First-principles data

At the HSE06@PBE level, a (100)-oriented surface of LiBGeO4 (space group I-4, no. 82) (4.6 Å thick) shows an electron affinity of 2.70 eV.
At the PW91 level, a (010)-oriented surface of Mg2ZnSi3N6 (space group Cm, no. 8) (9.2 Å thick) shows an electron affinity of 3.45 eV.
At the HSE06@PBE level, a (001)-oriented surface of magnesium oxide (12.8 Å thick) shows an electron affinity of 1.41 eV. In experiments on MgO (rocksalt, Fm-3m), the electron affinity is 0.85 eV (300 K).
At the DFT-PBE level, a (11-20)-oriented surface of wurtzite cadmium sulphide (4.2 Å thick) shows an electron affinity of 3.83 eV. As measured, CdS (P63mc) has an electron affinity of 4.8 eV (single crystal, photoemission).
According to HSE06@PBE, the (010) surface of LiLa2TaO6 (space group P21/c) (11.5 Å film) has an electron affinity of 1.54 eV.
According to DFT (LDA), a nanosheet of beta-indium monoselenide (2 ML) has an electron affinity of 4.75 eV. Experimentally, InSe (layered, R3m) has an electron affinity of 4.45 eV (few layers).
At the rev-vdW-DF2 level, a nanosheet of rhombohedral germanium selenide (2 ML) (remark: doubtful) shows an electron affinity of 4.76 eV. Experimentally, GeSe (Pnma) has an electron affinity of 4.27 eV (ionisation energy less the band gap).
At the DFT-PBE level, a (100)-oriented surface of α-cadmium sulphate (13.0 Å thick) shows an electron affinity of 4.56 eV.
According to r2SCAN+D3(BJ), a (100)-oriented surface of ordered Cd0.5Hg0.5S (space group Pca2_1, no. 29) (10.8 Å thick) has an electron affinity of 4.57 eV.
According to HSE06@PBE, a (010)-oriented surface of hafnium silicate (space group Cmmm, no. 65) (13.0 Å thick) has an electron affinity of 5.06 eV.
At the rev-vdW-DF2 level, a nanosheet of 3R-tungsten disulfide (1L) shows an electron affinity of 3.96 eV.
According to HSE06@PBE, a (010)-oriented surface of SnHfS3 (space group Pnma, no. 62) (5.5 Å thick) has an electron affinity of 3.73 eV.
At the hybrid DFT (HSE06) level, a (001) film of TiO2 (about 9 Å thick, with S for the outermost O) shows an electron affinity of 4.78 eV.
According to DFT (r2SCAN), a (010)-oriented surface of tin monosulfide (space group Pnma, no. 62) (4.0 Å thick) has an electron affinity of 3.87 eV. Measurements on SnS (Pnma) find an electron affinity of 3.65 eV (single crystal, 300 K, XPS and IPES).
At the DFT (r2SCAN) level, a (100)-oriented surface of Li2PbGeS4 (space group I-42m, no. 121) (9.7 Å thick) shows an electron affinity of 4.21 eV.
According to PW91, a (001)-oriented surface of stishovite (silica) (5.4 Å thick) has an electron affinity of 3.77 eV. As measured, SiO2 (phase not stated) has an electron affinity of 0.9 eV.
According to DFT-PBEsol, a (110)-oriented surface of chalcopyrite silver indium sulfide (space group I-42d, no. 122) (8.2 Å thick) has an electron affinity of 4.62 eV.
At the DFT (r2SCAN) level, a (0001)-oriented surface of corundum-type indium(III) oxide (space group R-3c, no. 167) (9.8 Å thick) shows an electron affinity of 4.91 eV. As measured, In2O3 (Ia-3) has an electron affinity of 4.5 eV.
According to DFT (r2SCAN), a (0001)-oriented surface of tin dioxide (space group P3_121, no. 152) (6.4 Å thick) has an electron affinity of 6.18 eV. Measurements on SnO2 (rutile, P42/mnm) find an electron affinity of 4.5 eV (approximate, from conduction band minimum versus vacuum).
According to DFT-PBEsol, a sheet of 10H-PbI2 (space group P3m1) (1 layer) has an electron affinity of 3.93 eV.
At the DFT-PBE level, a (11-20)-oriented surface of hexagonal-diamond germanium (space group P6_3/mmc, no. 194) (d_slab = 8.1 Å, hydrogen termination) shows an electron affinity of 3.34 eV.
According to HSE06@PBE, the (010) surface of monoclinic KO3Cl (space group P21/m) (8.4 Å film) has an electron affinity of 0.97 eV.
At the DFT (r2SCAN) level, a sheet of GeBi2Te4 (space group R3m) (1 layer) (remark: doubtful) shows an electron affinity of 4.24 eV.
At the optB86b-vdW level, a nanosheet of thallium(I) oxide (space group R-3m, no. 166) (2 ML) shows an electron affinity of 3.90 eV.